First-principles data

According to AM05, a neutral La-on-Mg antisite defect (La<sub>Mg</sub>) in MgLaPtGe<sub>2</sub> [I-4m2, No. 119] (25-atom cell) has a DOS within ~0.4 eV of E<sub>F</sub> of 0.294 states/eV per atom. According to EAM (force field), Co5Ag3 [Imm2] has a minimum optical phonon frequency ω<sub>min</sub> at the Γ point (imaginary modes negative) of 47.07 1/cm. At the r2SCAN meta-GGA level, CaMgGe [Pnma, No. 62] shows a lattice constant a of 7.497 Å, a lattice parameter b of 4.439 Å and a unit-cell parameter c of 8.335 Å. In experiments on it, b = 4.42, c = 8.34 Å (on the paper's own axes). According to r2SCAN meta-GGA, Ba<sub>2</sub>PdZn<sub>4</sub>Ge<sub>3</sub> [C222, No. 21] has a lattice constant a of 6.326 Å, a lattice parameter b of 6.382 Å and a unit-cell parameter c of 10.54 Å. At the r2SCAN meta-GGA level, CdHg<sub>6</sub>ZnSe<sub>8</sub> [P-42m, No. 111] shows a lattice constant a of 6.104 Å and a unit-cell parameter c of 12.24 Å. At the r2SCAN meta-GGA level, a (3 1 1)-oriented surface of AuIn<sub>2</sub> [Fm-3m, No. 225] (9.9 Å film) shows a DOS within ~0.2 eV of E<sub>F</sub> of 0.421 states/eV per atom. At the HSE06 hybrid DFT level, NiCO<sub>5</sub> [P1, No. 1] (remark: doubtful: the run may have ended in a false, metastable or unconverged electronic or spin state) shows a calculated band-gap energy of 2.54 eV. At the HSE12s level, Pt at the Pd position (Pt<sub>Pd</sub>) (next to 8 Pd and 4 Ta) in TaPd<sub>6</sub>Bi [P4/mmm, No. 123] (1 in 24) shows a DOS within ~0.4 eV of E<sub>F</sub> of 0.442 states/eV per atom. At the HISS level, a (1 1 0)-oriented surface of SrSbS<sub>2</sub>I [P2<sub>1</sub>/m, No. 11] (16.8 Å film) shows an ionization energy of 6.66 eV. According to HSEsol, In4GaP3As2 [Imm2] has a calculated band-gap energy of 0.87 eV. At the BLYP level, S at the Te position (S<sub>Te</sub>) (site 2 of 3) in ordered ZnSe<sub>0.5</sub>Te<sub>0.5</sub> [Cm, No. 8] (1 in 9) (remark: doubtful: it includes the strain energy of another functional's geometry) shows a substitution energy E<sub>sub</sub> of -0.62 eV. At the HSE06 hybrid DFT level, RbScHgF<sub>6</sub> [P312, No. 149] shows a calculated largest energy gap near the Fermi level of 5.405 eV and a calculated HOMO-LUMO gap of 5.405 eV.